## NaYSSe in R3m, P substituting for Se, 1 in 7
DFT-HSE06 results
computed largest gap near EF: 1.786 eV
computed energy separation between the highest filled and lowest empty states: 0.560 eV
total spin magnetic moment of the cell: 1 μB
maximum site-projected spin moment: 0.300 μB

## Zn3SSeTe in Imm2
DFT-HSE06 results
computed largest gap near EF: 2.107 eV
computed energy separation between the highest filled and lowest empty states: 2.107 eV

## RbMnO4 in Pnma
r2SCAN-L results
computed largest gap near EF: 2.007 eV
computed energy separation between the highest filled and lowest empty states: 2.007 eV

## tetragonal ZnGa2SnN4 in No. 82, neutral O interstitial, 40 atoms/cell
AM05 results
computed largest gap near EF: 0.604 eV
computed energy separation between the highest filled and lowest empty states: 0.604 eV

## monoclinic Bi2Se3O10 in No. 15
WC results
computed largest gap near EF: 3.605 eV
computed energy separation between the highest filled and lowest empty states: 3.605 eV

## monoclinic MgZn5S3Se3 in No. 6, As substituting for S (site 1 of 3), site fraction 1/6
DFT-HSE06 results
computed largest gap near EF: 1.875 eV
computed energy separation between the highest filled and lowest empty states: 0.000 eV

## delafossite silver indium oxide in No. 166, Ga substituting for In, site fraction 1/7
B3PW91 results
computed largest gap near EF: 1.989 eV
computed energy separation between the highest filled and lowest empty states: 1.989 eV
experiment: undoped AgInO2 (R-3m): band gap 2.0 eV

## monoclinic Li2PbGeS3Se in No. 8, neutral Se-on-Pb antisite, 32 atoms/cell
DFT-r2SCAN results
computed largest gap near EF: 1.700 eV
computed energy separation between the highest filled and lowest empty states: 1.700 eV

## orthorhombic SrV2O5 in No. 59
DFT-r2SCAN results
computed largest gap near EF: 2.095 eV
computed energy separation between the highest filled and lowest empty states: 1.169 eV

## Hf4TiS10 in P-3m1, neutral S vacancy (site 2 of 5), 45-atom cell
HSE06+D3(BJ) results
remark: doubtful
computed largest gap near EF: 1.073 eV

## trigonal RbMgIrCl6 in No. 149
B1WC results
computed largest gap near EF: 3.696 eV
computed energy separation between the highest filled and lowest empty states: 3.696 eV

## InSbS in C2/m, Se substituting for S, 1 in 12
B1WC results
computed largest gap near EF: 1.685 eV
computed energy separation between the highest filled and lowest empty states: 1.685 eV

## cubic NaZn15O16 in No. 217
DFT-r2SCAN results
computed largest gap near EF: 1.384 eV
computed energy separation between the highest filled and lowest empty states: 0.000 eV

## tetragonal KMg4Sb3 in No. 123, neutral K monovacancy, 32 atoms/cell
DFT-HSE06 results
computed largest gap near EF: 1.274 eV
computed energy separation between the highest filled and lowest empty states: 0.000 eV

## tetragonal TiPtO4 in No. 109, N substituting for O (next to 2 Pt and 1 Ti), site fraction 1/24
DFT-HSE06 results
computed largest gap near EF: 2.334 eV
computed energy separation between the highest filled and lowest empty states: 2.334 eV
total spin magnetic moment of the cell: 1 μB
maximum site-projected spin moment: 0.592 μB

## gallium(III) antimonide
sX-LDA results
computed largest gap near EF: 0.434 eV
computed energy separation between the highest filled and lowest empty states: 0.434 eV
experiment: band gap 0.67 eV